* Nb3Rh (Fm-3m): hybrid DFT (HSE06) lowest q = 0 optical phonon frequency ν_opt (minus sign if imaginary) 171.9 cm^-1
* ZrTiS4 (Imma): DFT-PBEsol ΔH_f -1.46 eV atom⁻¹
* RbIn4I5 (I4/m): r2SCAN+rVV10 atomic volume 42.4 Å³/atom
* Rb2NaLiZn2Se4 (C222): vdW-DF2 (remark: doubtful) hole conductivity effective mass (directional harmonic mean) 1.201 mₑ
* SrThBr6 (R-3), +1% (0001) biaxial strain: DFT-PBEsol elastic strain energy 0.316 meV atom⁻¹, avg. in-plane stress (+ = tension) 0.132 GPa
* MgAu5As (P4/mmm), in the MgPt5As lattice: DFT-PBEsol (remark: without LO-TO splitting) highest-frequency Γ mode without LO–TO splitting 302 cm^-1
* FePTe (P21/c): hybrid DFT (HSE06) lattice constant a 5.994 Å, cell parameter along the b axis 5.934 Å, cell parameter along the c axis 5.985 Å, ρ 7.302 g/cm3, mean NN distance 2.315 Å, angle between the a and c axes of the conventional cell 113.6 degrees
* Ni5SbTe2 (I4/mmm), at 8 gigapascals: r2SCAN+rVV10 lowest q = 0 optical phonon frequency ν_opt (minus sign if imaginary) 82.06 cm^-1
* Cu2CdSnSSe3 (Cm): DFT-PBEsol (remark: without LO-TO splitting) highest-frequency Γ mode without LO–TO splitting 305 cm^-1
* NiPdAg2O4 (P2/m): PET-OMAD-S (machine-learned potential) atomic volume 12.4 Å³/atom
* Cs2SiP2 (Ibam): hybrid DFT (HSE06) calculated direct band gap 2.425 eV
* ZnAl2SnO6 (P-3m1): vdW-DF2 atomic volume 12.2 Å³/atom
* Li2HgS2 (I4/mmm): DFT-PBEsol calculated direct band gap 0.803 eV
* TaAgZnIn (P4mm): DFT (LDA) density of states within about 0.2 eV of the Fermi energy 0.298 states/eV per atom, mean Fermi velocity ⟨v_F⟩ 5.811 10⁵ m/s
* BaCdF4 (Cmc21): DFT (r2SCAN) atomic volume 17.1 Å³/atom
* anatase (TiO2): hybrid DFT (HSE06) atomic volume 11.3 Å³/atom [experiment: volume 12.01 Å³/atom (diffraction)]
* Ba2MgS3 (Immm): DFT-PBEsol modulus of rigidity (Hill average) 22.85 GPa, polycrystalline Young's modulus (Hill) 59.41 GPa, Poisson's ratio from the Hill-averaged bulk and shear moduli 0.300, polycrystalline P-wave velocity 4.446 km/s, transverse acoustic velocity v_T in polycrystalline form 2.377 km/s
* NbTiFe (Imma): MACE-MPA-0 (machine-learned potential) (remark: doubtful: it relaxed to a cell whose proportions differ from the given one's by over 8%) ΔH_f -0.11 eV atom⁻¹
* Nb2MoO8 (P1), +2.4% (001) biaxial strain: DFT-PBEsol (remark: without LO-TO splitting) highest-frequency Γ mode without LO–TO splitting 943 cm^-1
* EuC2 (I4/mmm): PBEsol+U+SOC highest atom-resolved orbital moment m_L in absolute value 0.021 Bohr magnetons
* BiAsSe3 (R3m): HSE06+D3(BJ) m_e* 0.21 mₑ
* wurtzite ZnO (P63mc), -2.4% biaxial strain in the (10-10) plane: TASK calculated energy gap 2.11 eV [experiment: unstrained ZnO (wurtzite, P63mc): band gap 3.2 eV]
* Al2Se5 (C2/m), -1% uniaxial deformation along [010]: rVV10 atomic volume 25.6 Å³/atom
* chalcopyrite CuGaTe2, +3% uniaxial deformation along [110]: r2SCAN+SOC calculated direct band gap 0.472 eV [experiment: CuGaTe2 (I-42d): band gap 1.24 eV (300 K, p-type)]
* NbCu2Al3 (P4/mmm): hybrid DFT (HSE06) density of states within about 0.2 eV of the Fermi energy 0.296 states/eV per atom
* Cu4MnSe4 (I-42m), at 8 gigapascals: PBEsol+DMFT calculated energy gap 0.00 eV
* TaF2Cl2 (P2/c), at 4.5 gigapascals: vdW-DF2 atomic volume 18.0 Å³/atom
* Zr2As (I4/mmm), -2% uniaxial deformation along [001]: PET-OMAD-S (machine-learned potential) atomic volume 19.0 Å³/atom
* Ga3In2Bi5 (I-4m2), +2.4% biaxial strain parallel to (100), zero out-of-plane strain: DFT (r2SCAN) (remark: without LO-TO splitting) highest-frequency Γ mode without LO–TO splitting 175 cm^-1
* Ba5CaSi2O2 (Imm2): PET-OMAD-S (machine-learned potential) largest normal-mode wavenumber at the simulation cell's Brillouin-zone center 332.7 cm^-1
* SrGaN (P4/nmm), -2% uniaxial deformation along [100]: optB88-vdW atomic volume 19.0 Å³/atom
* K2PtS2 (Immm): DFT-PBEsol ΔH_f -0.97 eV atom⁻¹